Calculated properties

Nb3Al2C2 (P-6m2, No. 187); DFT (r2SCAN); crystallographic density Dx 5.78 g/cm³; energy relative to the most stable decomposition products 168 meV/atom; atomization energy per atom 6.40 eV atom⁻¹; DOS at the Fermi level 0.41 per eV per atom
Ca3Cd2As2Se2 (R-3m, No. 166); DD-RSH-CAM with spin-orbit coupling; calculated band gap 2.09 eV
B4As3P (P63mc); hybrid DFT (HSE06); calculated min. direct gap 1.65 eV; calculated band gap in the presence of spin-orbit coupling 1.59 eV
Re4As6S3 (R3m, No. 160); hybrid DFT (HSE06); calculated band gap 0.19 eV
ScHf6TiN10 (Cm, No. 8); DFT (r2SCAN); calculated band gap 0.00 eV
YFeB2 (Pnma, No. 62); DFT (r2SCAN); calculated band gap 0.00 eV
CaGaGeN3 (Cc, No. 9); hybrid DFT (HSE06); calculated min. direct gap 3.85 eV; calculated band gap in the presence of spin-orbit coupling 3.85 eV
Rb3Mg3CH3Br8 (Pnma, No. 62); r2SCAN+rVV10; total magnetic moment per atom 0.00 Bohr magnetons per atom
yttrium barium copper oxide (Pmmm, No. 47), (112) slab; DFT (r2SCAN); surface formation energy 0.99 J/m²
Li5InTe3 (Pnma, No. 62); r2SCAN+rVV10; calculated band gap 1.78 eV
Co2BeAl (Fm-3m, No. 225), (210) slab, without spin polarization; DFT (r2SCAN); E_vac − EF 4.46 eV
Ge34Sb5 (P-1), (001) surface; r2SCAN+rVV10; E_vac − EF 4.72 eV
CdBe2S3 (Cmc2_1, No. 36), La_Be defect; the study of a defect in HSE06 (with r2SCAN's lattice and size correction); La donor level below the conduction band minimum (HSE06) 0.93 eV; defect acceptor charge transition level (CTL) relative to EV from the HSE06 hybrid functional 3.29 eV; HSE06 trap depth of the deepest defect level, relative to the nearest band edge 0.93 eV
B2 RhGa; DFT (r2SCAN); crystallographic density Dx 10.59 g/cm³; energy relative to the most stable decomposition products -59 meV/atom; atomization energy per atom 4.87 eV atom⁻¹; DOS at the Fermi level 0.30 per eV per atom
NdY2Ta3O12 (C2/c, No. 15); DFT (r2SCAN); crystallographic density Dx 7.73 g/cm³; energy relative to the most stable decomposition products 8 meV/atom
molybdenum trioxide (R3c, No. 161), temperature: 300; PET-MAD, anharmonic (SCPH), on a structure that the potential relaxed and DFT didn't; lowest static phonon frequency in the supercell at 300 K (SCPH, machine-learned potential) 58 cm^-1; lowest static phonon frequency among unit-cell-doubling modes at 300 K from SCPH using a machine-learning interatomic potential 80 cm^-1; static frequency of the lowest Γ-point optical phonon, if polar, at 300 K from SCPH with a machine-learned potential 90 cm^-1; SCPH anharmonicity parameter σ at T = 300 K with quantum nuclear motion, using a machine-learning interatomic potential 0.22; vibrational free energy at 300 K from SCPH with a machine-learned potential 48.0 meV/atom; onset temperature of phonon stability (SCPH, ML potential) 0.0 K
Cu16Ta9Nb6WO48 (C2, No. 5); DFT (r2SCAN) (remark: the magnetic order is undecided); total magnetic moment per atom 0.01 Bohr magnetons per atom
CaScO2 (R-3m, No. 166); DFT (r2SCAN); V/N 12.1 Å³ per atom
NiGaSi (F-43m, No. 216), (111) slab; RPBE; energy of hydrogen adsorption with the revised Perdew–Burke–Ernzerhof (RPBE) functional -0.31 eV
molybdenum ditelluride (P-62c, No. 190); vdW-DF-cx; heat of formation -0.24 eV atom⁻¹ [measured: MoTe2 (P21/m): formation enthalpy -84 kJ/mol (powder, 298.15 K, quoted from O'Hare and Hope)]
Sr2LaAlO5 (Ima2, No. 46); hybrid DFT (HSE06); calculated min. direct gap 5.52 eV
LiBeGa4As5 (I-4, No. 82); HSEsol; calculated band gap 1.63 eV
Be4Se3S (P63mc), (10-10) surface; DFT (r2SCAN); surface formation energy 0.52 J/m²
rocksalt lanthanum phosphide (Fm-3m, No. 225); DFT (r2SCAN); crystallographic density Dx 5.04 g/cm³; atomization energy per atom 5.49 eV atom⁻¹ [measured: density 5.22 g/cm³, cohesive energy 1050 kJ/mol (heats of formation)]